First-principles data

Calculations on PdCo₃SiGe₃ [Cm] (-2.4% isotropic strain within the (100) plane) with r²SCAN+rVV10 yield a calculated band gap of 0.00 eV.
Calculations on Cu₂AgAsSeS₃ [Cm] with HSEsol yield a calculated smallest direct gap of 0.774 eV.
Calculations on Ni₂GaSnAl [P2/m] with SevenNet-l3i5 (machine-learned potential) yield a formation energy of -0.41 eV per atom.
With r²SCAN, we obtain for SrPbZr3O8 [Cm] a formation energy of -3.23 eV per atom.
Calculations on brownmillerite Sr₂Fe₂O₅ [Pbcm] (-0.8% uniaxial strain parallel to [010]) with rigid-ion Morse (force field) (remark: doubtful: it relaxed to a cell whose proportions differ from the given one's by over 8%) yield an energy relative to the unstrained cell of 0.282 meV/atom and a uniaxial stress, positive in tension of -0.789 GPa.
Calculations on TaMnPt2 [I4/mmm] with PET-OMat-S (machine-learned potential) yield an elastic constant C44 of 130.8 GPa, a Poisson's ratio (Hill average) of 0.271, a longitudinal speed of sound in a polycrystal of 4.488 km/s, a transverse speed of sound in a polycrystal of 2.515 km/s and an elastic Debye temperature of 336.0 K.
Experimentally, Ni3Sn (P63/mmc) at ambient pressure has a band gap of 0 eV (a metal, no gap). With sX-LDA, we obtain for Ni3Sn [Fm-3m] (at 16 GPa) a calculated band gap of 0.00 eV.
With GGA-PBEsol, we obtain for FeIr₂Al₄ [I4/mmm] a density of states within about 0.4 eV of the Fermi level of 0.350 states/eV per atom.